r2SCAN+D3(BJ) gives a sheet of WMoSe4 [Pmmn] (2 layers) a calculated VBM–CBM gap of 1.4 eV. In the lab, Mo0.5W0.5Se2 (monolayer, P63/mmc) shows an optical gap of 1.65 eV (monolayer, 12 K, photoluminescence).
HSE06 gives a (11-20) slab of InGaAlAs3 [P3m1] (4.2 Å thick) a calculated VBM–CBM gap of 2.4 eV.
PBEsol gives a (110) slab of chalcopyrite CdSnAs2 (6.5 Å thick) a calculated VBM–CBM gap of 0.2 eV. In experiments on bulk CdSnAs2 (chalcopyrite, I-42d), the band gap is 0.26 eV (298 K).
HSE06@PBE gives an atomically thin sheet of Janus SnSSe [P3m1] (3 layers thick) a calculated VBM–CBM gap of 1.3 eV. As measured, SnSSe (alloy, P-3m1) has a band gap of 1.59 eV (nanostructure, diffuse reflectance).
PBEsol gives KAgSiO3 [C2/c] a calculated VBM–CBM gap of 1.6 eV.
LDA predicts that a (100) slab of ReGe2 [C2/m] (8.0 Å thick) has a calculated VBM–CBM gap of 0.0 eV.
HSE06 gives a (11-20) slab of Al2CS [R3m] (6.9 Å thick) a calculated VBM–CBM gap of 1.9 eV.
PBE+D2 gives a (11-20) slab of GaBNSb [P3m1] (8.6 Å thick) a calculated VBM–CBM gap of 0.0 eV.
PBE predicts that TaReSi4 [P-1] has a calculated VBM–CBM gap of 0.0 eV.
PBE0@PBE predicts that an atomically thin sheet of SbBr3 [R-3] (1 ML) has a calculated VBM–CBM gap of 4.6 eV.
PBE0@PBE gives a (11-20) slab of AlBN2 [P3m1] (5.7 Å thick) a calculated VBM–CBM gap of 4.3 eV.
PBE predicts that VSe [P63/mmc] (remark: not the ground state) has a calculated VBM–CBM gap of 0.0 eV.
r2SCAN gives HfMn2 [P63/mmc] a calculated VBM–CBM gap of 0.0 eV.
LDA gives InGaS2 [P63mc] a calculated VBM–CBM gap of 0.7 eV.
rev-vdW-DF2 predicts that a sheet of Na2ReI6 [R-3] (1 layer) has a calculated VBM–CBM gap of 0.8 eV.
PBE gives RbKAl2F8 [Cmmm] a calculated VBM–CBM gap of 7.2 eV.